Calculated properties

Q: What does r²SCAN give for KFeSe2 in C2/c, No. 15 (-1.5% biaxial strain in the (001) plane)?
A: The mh* (harmonic average over directions) is 1.024 m₀, the maximum site-projected spin moment is 3.367 μB, the E_strain is 1.713 meV per atom and the average of the two in-plane principal stresses (tension taken as positive) is -0.603 GPa.
As measured, unstrained KFeSe2 (C2/c) has an ordered moment of 3 μB (powder, for Fe, neutron diffraction).

Task: estimate the r²SCAN result for K2Sb2SSe3 in P1 (at 4 GPa).
Answer: mh* (harmonic average over directions) 0.512 m₀

Q: What does HSE give for Pt4Si in P4/nmm, No. 129?
A: The calculated band-gap energy is 0.00 eV.

Q: What does PET-OMat-S (machine-learned potential) give for ZrWV2C4 in C2/m?
A: The bulk modulus is 249 GPa.

Task: estimate the MS0 result for NbMoAlC in P-3m1, No. 164.
Answer: formation energy per atom -0.31 eV/atom

Q: What does PET-MAD-S 1.6 (machine-learned potential) give for Nb2Au3 in I4/mmm, No. 139?
A: The average volume per atom is 17.5 Å³ per atom.

Q: What does HSE give for HgZn4S3Se2 in Imm2, No. 44?
A: The bulk modulus is 66 GPa.

Q: What does HSE give for B5PAs2Sb2 in I-4m2?
A: The calculated minimum direct band gap is 1.188 eV and the mh* (harmonic average over directions) is 0.233 m₀.

Q: What does MS-B86bl give for ReNi7 in P-6m2, No. 187?
A: The formation energy per atom is 0.07 eV/atom.

Task: estimate the DFT-LDA result for HfZrTiPtS8 in P2/m, No. 10 (remark: doubtful: the gap is so narrow that the bands may be inverted).
Answer: mh* (harmonic average over directions) 0.293 m₀

Q: What does mBJ give for NaLiCa2I6 in R3, No. 146?
A: The calculated band-gap energy is 4.76 eV.

Q: What does PET-OMAD-S (machine-learned potential) give for LaTa2Ge2 in I4/mmm, No. 139?
A: The elastic constant C44 is 86.48 GPa and the νH is 0.312.

Task: estimate the rVV10 result for SiS2 in Pa-3, No. 205.
Answer: formation energy per atom -0.23 eV/atom
In the lab, SiS2 (Ibam) shows a formation enthalpy of -250.6 kJ/mol, or -0.8658 eV/atom (298 K).

Task: estimate the B3PW91 result for CaO2 in C2/c, No. 15.
Answer: calculated minimum direct band gap 5.612 eV

Task: estimate the r²SCAN result for TiRuAl5 in P4/mmm, No. 123.
Answer: cell parameter a 4.114 angstrom, c 6.621 angstrom, mass per unit volume 4.207 g/cm^3, mean distance to the closest neighbouring atom 2.574 angstrom, shortest Ru–neighbor distance in the first coordination shell 2.472 angstrom and longest Ru–X distance (X = first-shell neighbor) 2.472 angstrom

Q: What does MS0 give for IrGa in R-3m?
A: The density of states within about 0.2 eV of the Fermi energy is 0.554 states/eV per atom, the avg. Fermi velocity vF is 6.821 10⁵ m/s and the structural energy difference relative to the Pnma form is 24.32 meV per atom.

Task: estimate the GGA-PBEsol result for NbTaCr2C4 in R-3m, No. 166.
Answer: average volume per atom 9.8 Å³ per atom

Task: estimate the GGA-PBEsol result for Pt2AuAl in P4/mmm, No. 123.
Answer: mass per unit volume 16.94 g/cm^3, mean distance to the closest neighbouring atom 2.653 angstrom, cell parameter a 2.868 angstrom, c 7.318 angstrom and mean distance between the platinum site and the 12 closest atoms 2.780 angstrom

Q: What does PET-OMat-S (machine-learned potential) give for GdScGa in I4/mmm, No. 139?
A: The bulk modulus is 53 GPa.

Q: What does SevenNet-l3i5 (machine-learned potential) give for Zr2Mo2CrC5 in R3m, No. 160 (+1% uniaxial strain along [0001])?
A: The average volume per atom is 11.1 Å³ per atom.

Task: estimate the PET-MAD-S 1.6 (machine-learned potential) result for In6S7 in P21/m, No. 11 (-1.6% uniaxial strain along [010]).
Answer: E_strain 1.419 meV per atom and uniaxial stress σ (positive in tension) -1.244 GPa

Task: estimate the DFT-LDA result for Ca2Se3 in P-1, No. 2.
Answer: θD from the mean sound velocity 250.7 K

Task: estimate the DFT-LDA result for NiAs-type TiS (at 3 GPa).
Answer: avg. Fermi velocity vF 2.857 10⁵ m/s

Task: estimate the rSCAN result for BaPbTaNbO6 in F-43m (remark: doubtful: it includes the strain energy of another functional's geometry).
Answer: formation energy per atom -2.72 eV/atom

Q: What does PET-OMat-S (machine-learned potential) give for CuCo5 in Cmmm, No. 65?
A: The average volume per atom is 11.0 Å³ per atom.

Q: What does SCAN give for BaPt3B in P4mm, No. 99 (remark: doubtful: it includes the strain energy of another functional's geometry)?
A: The formation energy per atom is -0.54 eV/atom.

Q: What does r²SCAN give for Fe3Ir2Pt4Ni3 in P2/m (on the lattice of Fe3Co2Pt4Ni3)?
A: The density of states within about 0.4 eV of the Fermi energy is 0.593 states/eV per atom, the electron spin polarization in an energy window around EF is -15.57 % and the maximum site-projected spin moment is 3.301 μB.

Q: What does SevenNet-0 (machine-learned potential) give for BaCaAsBr in R-3m, No. 166?
A: The lowest Γ-point phonon frequency excluding acoustic modes (imaginary reported as negative) is 38.68 cm^-1.

Q: What does r²SCAN+D4 give for SeO2 in Pmc21, No. 26?
A: The median optical excitation energy is 7.498 eV.

Task: estimate the HISS result for CoPt7 in Fm-3m, No. 225 (remark: doubtful).
Answer: density of states within about 0.2 eV of the Fermi energy 0.424 states/eV per atom, Hill-averaged shear modulus GH 107.7 GPa, Hill Young's modulus EH 284.2 GPa, elastic constant C11 375.4 GPa, elastic constant C12 207.2 GPa and elastic constant C44 127.0 GPa

Q: What does MS1 give for CoFe3N4 in Amm2?
A: The calculated band-gap energy is 0.00 eV.

Task: estimate the rev-vdW-DF2 result for TiMo3S2Se4Te2 in P3m1, No. 156.
Answer: magnetic moment per atom 0.02 μB/atom